C11H17ClO3Pd (P-1) by r2SCAN+rVV10 → hole effective mass along [100] 2.2 m₀
monoclinic Al2Te4O11 (No. 14) by r2SCAN meta-GGA → electron density-of-states effective mass 11 m₀, 300 K effective density of conduction-band states NC 8.7e+20 cm^-3, energy of the next conduction band above the lowest one 0.00 eV, mh 2.6 m₀, density of states effective mass of holes 3.8 m₀, effective density of states in the valence band at 300 K 1.9e+20 cm^-3
monoclinic CoSb2 by r2SCAN meta-GGA → absorption cross section per unit volume of a small sphere in water from 400 to 700 nm 6.3 μm²/μm³, absorption cross section per unit volume of a small sphere in water from 700 to 1350 nm 2.2 μm²/μm³
tetragonal Y3MgAg4 (No. 123) by r2SCAN meta-GGA → formation energy -0.28 eV atom⁻¹
beta-BaB4O7 by r2SCAN shifted to the HSE06 gap → long-wavelength refractive index 1.74, optical permittivity ε_opt 3.02, refractive index n (λ = 589 nm) 1.75, long-wavelength refractive-index anisotropy 0.003, 589 nm birefringence 0.003, Abbe number (νd) 97 [expt.: BaB4O7 (P21/c): refractive index 1.594 (powder, at 589 nm, least principal value, grain immersion in white light)]
In6SnBi2 (C2/m) by r2SCAN+rVV10 → Sn 5p electron count per atom (filled states) 2.4, DOS-weighted average of E − EF over occupied Sn 5p states -2.77 eV, Bi 6s electron count per atom (filled states) 1.7, DOS-weighted average of E − EF over occupied Bi 6s states -10.73 eV, Bi 6p electron count per atom (filled states) 3.1, DOS-weighted average of E − EF over occupied Bi 6p states -2.78 eV
orthorhombic Pd2Pt3Ga8 (No. 65) by r2SCAN meta-GGA → Ga 4p electron count per atom (filled states) 2.0, DOS-weighted average of E − EF over occupied Ga 4p states -4.24 eV
tetragonal LaAu4Zn9 (No. 140) by r2SCAN meta-GGA → La 5d electron count per atom (filled states) 2.6, DOS-weighted average of E − EF over occupied La 5d states -2.18 eV, La 4f electron count per atom (filled states) 0.2, DOS-weighted average of E − EF over occupied La 4f states -1.55 eV, Au 5d electron count per atom (filled states) 9.7, DOS-weighted average of E − EF over occupied Au 5d states -5.06 eV
Li(NH3)B3H8 (Cc) by r2SCAN+rVV10 → hull distance 78 meV per atom, cohesive energy of the solid 3.46 eV atom⁻¹, ρ_calc 0.80 g/cm³
Cs3Ag(PO4)2 (C2/m) by r2SCAN meta-GGA → energy offset between the first and second valence bands 0.00 eV
rhombohedral Cs2ScV3F12 (No. 166) by r2SCAN+U → F 2p electron count per atom (filled states) 5.7, DOS-weighted average of E − EF over occupied F 2p states -6.61 eV
rhombohedral TlFe(SeO4)2 (No. 148) by r2SCAN+U → atomic volume 15.2 Å3/atom
tetragonal KCmTe4 (No. 125) by HSE06 hybrid DFT → calculated band-gap energy 0.80 eV
monoclinic Ba2AuGa2 (No. 15) by r2SCAN meta-GGA → ρ × λ (worst axis) 44.2 ×10⁻¹⁶ Ω m²
monoclinic CoRhTe4 (No. 10) by r2SCAN+rVV10 → elastic stiffness C46 -10.1 GPa
AgPd2F11 (Ibam) by HSE06 hybrid DFT → calculated smallest valence-to-conduction band separation at the same k-point 0.99 eV, calculated band gap with SOC 0.96 eV, calculated smallest same-k valence-to-conduction gap with SOC 0.96 eV
monoclinic Na2Co(CO3)(SO4) (No. 4) by r2SCAN+U → VB1–VB2 splitting in the spin channel of the VBM 0.00 eV
orthorhombic Ba3Sr3Mo2N8 (No. 19) by r2SCAN meta-GGA → electronic band gap at the r2SCAN level without SOC 2.49 eV
Na3GaRh2O6 (C2/m) by r2SCAN meta-GGA → calculated smallest valence-to-conduction band separation at the same k-point 2.20 eV
orthorhombic K2PdVS4 (No. 70) by r2SCAN+rVV10 → S 3p electron count per atom (filled states) 4.7, DOS-weighted average of E − EF over occupied S 3p states -3.03 eV
orthorhombic In4SnSe7 (No. 31) by r2SCAN+rVV10 → Se 4p electron count per atom (filled states) 4.5, barycentre of the filled part of the Se 4p band referenced to the valence band edge Ev -2.30 eV
Y2Cu3Ag (P4mm) by r2SCAN meta-GGA → ρ × λ (worst axis) 25.4 ×10⁻¹⁶ Ω m²
hexagonal ErCo6Ge6 (No. 191) by r2SCAN meta-GGA → Er 5d PDOS at EF (states/eV/Er atom) 0.16, Co 3d PDOS at EF (states/eV/Co atom) 0.36, Ge 4s PDOS at EF (states/eV/Ge atom) 0.009, Ge 4p PDOS at EF (states/eV/Ge atom) 0.095
orthorhombic BaNb8O14 (No. 55) by r2SCAN shifted to the HSE06 gap → calculated energy difference ΔE (absorption onset minus band gap) 0.04 eV, E_onset (direct absorption, α = 10/μm) 1.67 eV, optical absorption coefficient for vertical transitions at a wavelength of 589 nm 29 per μm, limiting efficiency of a 0.5-micrometre-thick solar cell based on the direct absorption spectrum 26.6 %
Er2RuIn (P4/mmm) by r2SCAN meta-GGA → interband part of Im ε(ω) at a photon energy of 0.5 eV 25, interband part of Im ε(ω) at a photon energy of 0.75 eV 18, interband part of Im ε(ω) at a photon energy of 1 eV 18, interband part of Im ε(ω) at a photon energy of 1.25 eV 24, interband part of Im ε(ω) at a photon energy of 1.5 eV 26, interband part of Im ε(ω) at a photon energy of 2 eV 17
tetragonal URuGa5 (No. 123) by r2SCAN meta-GGA → Ga 4s electron count per atom (filled states) 1.0, DOS-weighted average of E − EF over occupied Ga 4s states -6.18 eV, Ga 4p electron count per atom (filled states) 1.8, DOS-weighted average of E − EF over occupied Ga 4p states -3.12 eV
KAuO2 (Pmmm) by r2SCAN meta-GGA → Pugh's ratio B/G 2.25, longitudinal elastic wave velocity (vl) 3.59 km s⁻¹, vt 1.90 km s⁻¹, mean sound speed 2.12 km s⁻¹, Debye temperature 251 K, glass limit of κ_lat 0.65 W/(m K)
Sc3TiIn4 (P4/mmm) by r2SCAN meta-GGA → In 5p electron count per atom (filled states) 2.5, DOS-weighted average of E − EF over occupied In 5p states -2.74 eV
rhombohedral Pt5Cu3 (No. 166) by r2SCAN meta-GGA → average volume of platinum atoms by Bader partitioning 16.1 Å3, average volume of copper atoms by Bader partitioning 10.7 Å3
monoclinic CsRuP2O7 (No. 5) by r2SCAN meta-GGA → net magnetic moment μ 0.09 Bohr magnetons per atom
LiSnF3 (R3m) by r2SCAN meta-GGA → atomic volume 13.4 Å3/atom
C8H20N10Ni (P21/c) by r2SCAN+rVV10 shifted to the HSE06 gap → index of refraction at 589 nm approximately perpendicular to the bc-plane 1.68, n (E ∥ b, λ = 589 nm) 1.71, n(589 nm) at 7° from c 1.81